First-principles data

HSE06@PBE predicts that an atomically thin sheet of molybdenum(VI) oxide (in-plane strain: +2%, biaxial) has a calculated min. direct gap of 4.482 eV.
LDA gives Al1 W3 [Pm-3n] a calculated E_gap of 0.00 eV.
PBE gives Ge2 Ni2 Sr1 [I4/mmm] (under an applied pressure of 3 GPa) a volume per atom of 17.5 Å3/atom.
PBE gives an atomically thin sheet of Br2 Ni1 O2 Ti1 a largest single-site spin moment (m_max) of 1.477 Bohr magnetons.
CHGNet 0.3.0 (machine-learned potential) predicts that Ba2NF [P-3m1] (+3% biaxial strain in the (0001) plane) has an E(ε) − E(0) of 8.683 meV/atom and an average of the two in-plane principal stresses (tension taken as positive) of 1.783 GPa.
Measurements on Al1 O3 Y1 (P63/mmc) find a volume of 12.34 Å³/atom (diffraction). SevenNet-l3i5 (machine-learned potential) gives Al1 O3 Y1 [P3m1] a volume per atom of 12.6 Å3/atom.
r2SCAN predicts that Cr4 In1 O9 Tl1 [C2/m] has a magnetic moment per atom of 0.73 μ_B/atom.
r2SCAN gives Ge3 La1 Rh1 [I4mm] a volume per atom of 19.8 Å3/atom.